DFT results

With GGA-PBEsol, we obtain for ordered In0.25Ga0.5Al0.25Sb (#25) ((100) in-plane biaxial strain of -1.5%) a lattice parameter a of 4.450 Å, a b lattice parameter of 4.342 Å, a lattice parameter c of 12.25 Å, a crystal density of 5.389 g/cm³, an average nearest-neighbor distance ⟨dNN⟩ of 2.657 Å and a d_min(Sb–first shell) of 2.637 Å.

Calculations on Ag5NiSn2 (Pm) (+0.5% biaxial strain in the (100) plane) with GGA-PBEsol yield a lattice parameter a of 4.956 Å, a b lattice parameter of 4.670 Å, a lattice parameter c of 5.950 Å, a crystal density of 10.07 g/cm³, an average nearest-neighbor distance ⟨dNN⟩ of 2.807 Å and a d_min(Sn–first shell) of 2.750 Å.

With r²SCAN, we obtain for ordered Mg0.4Cd0.6Te (#160) (+2% strain applied along the [0001] axis) a lattice parameter a of 4.589 Å, a lattice parameter c of 57.47 Å, a crystal density of 4.867 g/cm³, an average nearest-neighbor distance ⟨dNN⟩ of 2.824 Å, a d_min(Cd–first shell) of 2.839 Å and a largest Cd–ligand distance in the first coordination shell of 2.862 Å.

Calculations on an ultrathin sheet of NiBr2 (nickelous bromide) with GGA-PBEsol yield a lattice parameter a of 3.604 Å, an average nearest-neighbor distance ⟨dNN⟩ of 2.498 Å, a thickness between the outermost atoms of 2.764 Å, a d_min(Ni–first shell) of 2.498 Å and a largest Ni–ligand distance in the first coordination shell of 2.498 Å.

Calculations on TiNb5W2C4 (Pm) (-0.8% uniaxial strain along [001]) with GGA-PBEsol yield a lattice parameter a of 4.857 Å, a b lattice parameter of 3.064 Å, a lattice parameter c of 10.60 Å, a crystal density of 9.775 g/cm³, an average nearest-neighbor distance ⟨dNN⟩ of 2.136 Å and a d_min(Nb–first shell) of 2.154 Å.

Calculations on TlSbTi2O6 (#38) with GGA-PBEsol yield a lattice parameter a of 7.666 Å, a b lattice parameter of 5.601 Å, a lattice parameter c of 5.848 Å, a crystal density of 6.849 g/cm³ and an average nearest-neighbor distance ⟨dNN⟩ of 1.972 Å.

Calculations on Hf3Ru2CoAs3 (#38) ((001) in-plane biaxial strain of +0.75%) with GGA-PBE yield a lattice parameter a of 3.942 Å, a b lattice parameter of 11.46 Å, a lattice parameter c of 6.382 Å, a crystal density of 11.77 g/cm³, an average nearest-neighbor distance ⟨dNN⟩ of 2.543 Å and a d_min(Ru–first shell) of 2.515 Å.

Experiment gives unstrained CeMo2CSi2 (tetragonal CeCr2Si2C-type, P4/mmm) a = 4.213, c = 5.376 Å. With GGA-PBEsol, we obtain for CeMo2CSi2 (#123) ((110) in-plane biaxial strain of +1%) a lattice parameter a of 4.186 Å, a lattice parameter c of 5.351 Å, a crystal density of 7.088 g/cm³, an average nearest-neighbor distance ⟨dNN⟩ of 2.278 Å, a d_min(Mo–first shell) of 2.093 Å and a largest Mo–ligand distance in the first coordination shell of 2.093 Å.

Calculations on HfSnS2Se2 (#156) (P = 1 GPa) with PBE+D3(BJ) yield a lattice parameter a of 3.684 Å, a lattice parameter c of 11.77 Å, a crystal density of 6.234 g/cm³, an average nearest-neighbor distance ⟨dNN⟩ of 2.600 Å, a d_min(Sn–first shell) of 2.590 Å and a largest Sn–ligand distance in the first coordination shell of 2.680 Å.

With GGA-PBE, we obtain for NbCr2Si6 (#21) ((001) in-plane biaxial strain of +1%) a lattice parameter a of 4.655 Å, a b lattice parameter of 7.962 Å, a lattice parameter c of 6.398 Å, a crystal density of 5.118 g/cm³, an average nearest-neighbor distance ⟨dNN⟩ of 2.483 Å and a d_min(Cr–first shell) of 2.451 Å.

With GGA-PBE, we obtain for ScPb2TaO6 (Pmm2) a lattice parameter a of 4.046 Å, a b lattice parameter of 8.197 Å, a lattice parameter c of 4.280 Å, a crystal density of 8.614 g/cm³, an average nearest-neighbor distance ⟨dNN⟩ of 2.061 Å and a d_min(Sc–first shell) of 2.007 Å.

With GGA-PBE, we obtain for TaFeB3 (#63) a lattice parameter a of 3.226 Å, a b lattice parameter of 17.88 Å and a lattice parameter c of 3.038 Å.

With PBE+D3(BJ), we obtain for ZrSnSe2Te2 (P-6m2) (at 3 GPa) a lattice parameter a of 3.757 Å, a lattice parameter c of 12.31 Å, a crystal density of 6.878 g/cm³, an average nearest-neighbor distance ⟨dNN⟩ of 2.821 Å and an average Zr-site bond length (6 nearest neighbors) of 2.862 Å.

Measurements on GaAs (zincblende, F-43m) at ambient pressure find a density of 5.31 g/cm³ (300 K). Calculations on SC16 gallium monoarsenide (P = 4 GPa) with GGA-PBEsol yield a lattice parameter a of 6.810 Å, a crystal density of 6.085 g/cm³, an average nearest-neighbor distance ⟨dNN⟩ of 2.409 Å, a d_min(As–first shell) of 2.409 Å, a largest As–ligand distance in the first coordination shell of 2.450 Å and a ΔV/V0 of -5.086 %.

With GGA-PBE, we obtain for Ta2VMn (P2/m) (+2% biaxial strain in the (001) plane) a lattice parameter a of 2.887 Å, a b lattice parameter of 4.288 Å, a lattice parameter c of 5.125 Å, a crystal density of 12.46 g/cm³, an average nearest-neighbor distance ⟨dNN⟩ of 2.655 Å and a d_min(Mn–first shell) of 2.645 Å.

As measured, unstrained Mg3Au (DO18, P63/mmc) has a = 4.64, c = 8.46 Å. With GGA-PBE, we obtain for Mg3Au (#194) ((0001) in-plane biaxial strain of +0.8%) a lattice parameter a of 4.744 Å, a lattice parameter c of 8.504 Å, a crystal density of 5.407 g/cm³, an average nearest-neighbor distance ⟨dNN⟩ of 2.758 Å, a d_min(Mg–first shell) of 2.739 Å and a largest Mg–ligand distance in the first coordination shell of 3.111 Å.

With rVV10, we obtain for Sn4C9Si3 (#156) ((0001) in-plane biaxial strain of +2.4%) a lattice parameter a of 3.063 Å, a lattice parameter c of 27.45 Å, a crystal density of 4.967 g/cm³, an average nearest-neighbor distance ⟨dNN⟩ of 1.891 Å, a d_min(Si–first shell) of 1.873 Å and a largest Si–ligand distance in the first coordination shell of 1.943 Å.

Experiment gives GdMn6Ge6 (P6/mmm) a = 5.242, c = 8.184 Å. With PBE+U, we obtain for HfFe6Ge6-type GdMn6Ge6 a lattice parameter a of 5.188 Å and a lattice parameter c of 8.190 Å.

With PBE+U, we obtain for NiSnP2O8 (#26) a lattice parameter a of 5.900 Å, a b lattice parameter of 4.933 Å and a lattice parameter c of 10.01 Å.

Calculations on ordered Mg0.5Zn0.5O (#115) with GGA-PBE yield a lattice parameter a of 3.283 Å, a lattice parameter c of 4.549 Å, a crystal density of 4.121 g/cm³ and an average nearest-neighbor distance ⟨dNN⟩ of 1.992 Å.

Experimentally, Cu (Fm-3m) has a = 3.615 Å (ccp) and a density of 8.92 g/cm³ (annealed). With GGA-PBEsol, we obtain for Cu (Fm-3m) a lattice parameter a of 3.558 Å, a crystal density of 9.373 g/cm³, an average nearest-neighbor distance ⟨dNN⟩ of 2.516 Å, a d_min(Cu–first shell) of 2.516 Å and a largest Cu–ligand distance in the first coordination shell of 2.516 Å.

Calculations on Co2Ni3Si10 (#71) (+1.6% strain applied along the [010] axis) with GGA-PBEsol yield a lattice parameter a of 3.757 Å, a b lattice parameter of 5.420 Å, a lattice parameter c of 18.77 Å, a crystal density of 4.994 g/cm³, an average nearest-neighbor distance ⟨dNN⟩ of 2.301 Å and a d_min(Si–first shell) of 2.287 Å.

In the lab, BaCuF4 (Cmc21) shows a = 4.476, b = 13.972, c = 5.551 Å (on the paper's own axes). Calculations on BaCuF4 (#36) ((001) in-plane biaxial strain of +1.5%) with GGA-PBE yield a lattice parameter a of 4.363 Å, a b lattice parameter of 14.86 Å, a lattice parameter c of 5.703 Å, a crystal density of 4.973 g/cm³, an average nearest-neighbor distance ⟨dNN⟩ of 2.127 Å and a d_min(Cu–first shell) of 1.978 Å.

With r²SCAN, we obtain for ZrTi4Nb3N8 (R3m) a lattice parameter a of 3.063 Å, a lattice parameter c of 60.64 Å, a crystal density of 6.808 g/cm³, an average nearest-neighbor distance ⟨dNN⟩ of 2.150 Å, a d_min(Nb–first shell) of 2.203 Å and a largest Nb–ligand distance in the first coordination shell of 2.216 Å.